| formula | symmetry | system | functional | remark | result | measured |
|---|---|---|---|---|---|---|
| selenium monosulfide (SeS) | P1, no. 1 | point defect Sb_Se (site 1 of 3), 1 in 12 | HSE06+D3(BJ) | doubtful: a missing or small moment may come from starting with too little spin, or none | calculated largest energy gap near the Fermi level 1.362 eV; calculated E_LUMO − E_HOMO 0.000 eV; total magnetic moment per cell 0.000 μB; highest spin magnetic moment among all atomic sites 0.000 μB | - |
| radium molybdenum fluoride (RaMoF6) | R-3m, no. 166 | point defect O_F, 1 in 18 | r²SCAN | doubtful: the cells may differ in a second way, such as a distortion that only some of them made, so their differences needn't come from the stated change | calculated largest energy gap near the Fermi level 3.317 eV; calculated E_LUMO − E_HOMO 0.590 eV | - |
| GaIn3Te2Se2 | P3m1, no. 156 | - | revPBE0 | - | calculated largest energy gap near the Fermi level 1.217 eV; calculated E_LUMO − E_HOMO 1.217 eV | - |
| MgCu2SiSe3Te | Cm | Sb substituting for Si, 1 in 4 | GGA-PBEsol | - | calculated largest energy gap near the Fermi level 0.517 eV; calculated E_LUMO − E_HOMO 0.000 eV | - |
| BaSrTe2 | R3m | - | BLYP+D3 | - | calculated largest energy gap near the Fermi level 2.210 eV; calculated E_LUMO − E_HOMO 2.210 eV | - |
| magnesium indium aluminum oxide (Mg3InAlO6) | R3m, no. 160 | point defect Cl_O (site 3 of 6), 1 in 18 | HSE | - | calculated largest energy gap near the Fermi level 3.377 eV; calculated E_LUMO − E_HOMO 0.000 eV | - |
| Ca3SiO | Imma | Cr substituting for Ca (10-fold site), 4.17% Cr | Hartree-Fock | - | calculated largest energy gap near the Fermi level 2.437 eV; calculated E_LUMO − E_HOMO 2.437 eV | undoped Ca3SiO (Imma): band gap = 0.87 eV (powder, diffuse reflectance) |
| AlGaMgSe2Te2 | P1, no. 1 | point defect S_Se (site 2 of 2), 25% S | HSE | - | calculated largest energy gap near the Fermi level 2.586 eV; calculated E_LUMO − E_HOMO 2.586 eV | - |
| calcium yttrium zirconium oxide (CaY2ZrO6) | R3, no. 146 | - | HSE12s | - | calculated largest energy gap near the Fermi level 6.507 eV; calculated E_LUMO − E_HOMO 6.507 eV | - |
| magnesium cobalt fluoride (MgCoF4) | Cmmm, no. 65 | under +1% of biaxial strain in the (001) plane ({001} on the underlying tetragonal axes) | HISS | doubtful | calculated largest energy gap near the Fermi level 6.606 eV | - |
| H6Cu3ZnO6Cl2 | P-3m1, no. 164 | - | HSE | - | calculated largest energy gap near the Fermi level 3.796 eV; calculated E_LUMO − E_HOMO 3.796 eV; highest spin magnetic moment among all atomic sites 0.769 μB | - |
| Y2Mg3Si3N8 | Pm, no. 6 | neutral point defect Y_i, 32-atom cell | PBE0 | doubtful | calculated largest energy gap near the Fermi level 1.723 eV | - |
| CaFeO2Cl | C2/m | - | HSE | not the ground state | calculated largest energy gap near the Fermi level 2.881 eV; calculated E_LUMO − E_HOMO 2.881 eV; highest spin magnetic moment among all atomic sites 4.037 μB | - |
| Al2InN2P | Cm, no. 8 | point defect As_N (site 3 of 4), 1 in 12 | Hartree-Fock | - | calculated largest energy gap near the Fermi level 7.125 eV; calculated E_LUMO − E_HOMO 7.125 eV | - |
| LaBSiO5 stillwellite | P31, no. 144 | neutral point defect He_i, 24-atom cell | r²SCAN | doubtful: the cells may differ in a second way, such as a distortion that only some of them made, so their differences needn't come from the stated change | calculated largest energy gap near the Fermi level 5.275 eV; calculated E_LUMO − E_HOMO 5.275 eV | - |
| Ca3GeS4 | Pmm2 | - | MN15-L | - | calculated largest energy gap near the Fermi level 1.440 eV; calculated E_LUMO − E_HOMO 1.440 eV | - |
| barium magnesium antimonide (BaMg2Sb2) | C2/c, no. 15 | point defect Se_Sb, 1 in 16 | HSE | - | calculated largest energy gap near the Fermi level 1.419 eV; highest spin magnetic moment among all atomic sites 0.018 μB | - |
| ordered Ga0.8Al0.2As | I-4m2, no. 119 | point defect Te_As (site 1 of 3), 1 in 15 | HSE | - | calculated largest energy gap near the Fermi level 1.360 eV; calculated E_LUMO − E_HOMO 0.000 eV | Ga0.8Al0.2As (alloy, F-43m): band gap = 1.7 eV (film, host layers of quantum well solar cell) |
| Zn5Mg3S5Te3 | P3m1, no. 156 | - | rVV10 | - | calculated largest energy gap near the Fermi level 0.229 eV; calculated E_LUMO − E_HOMO 0.229 eV | - |
| Cd5Mg3S6Se2 | Cm, no. 8 | neutral point defect Mg_i, 32-atom cell | SCAN0 | - | calculated largest energy gap near the Fermi level 2.347 eV; calculated E_LUMO − E_HOMO 2.347 eV | - |
| CsH2N | P1, no. 1 | point defect O_N, 1 in 8 | HSE | - | calculated largest energy gap near the Fermi level 2.384 eV; calculated E_LUMO − E_HOMO 0.000 eV | - |
| HfZr2TiO8 | C2/m | - | GGA-PBEsol | - | calculated largest energy gap near the Fermi level 2.515 eV; calculated E_LUMO − E_HOMO 2.515 eV | - |
| ZnCd3S3Te | P3m1, no. 156 | - | HSE | doubtful | calculated largest energy gap near the Fermi level 0.618 eV | - |
| cesium rubidium iron fluoride (Cs2RbFeF6) | Fm-3m, no. 225 | neutral point defect Li_i, 30-atom cell | vdW-DF2 | - | calculated largest energy gap near the Fermi level 1.181 eV; calculated E_LUMO − E_HOMO 0.000 eV | - |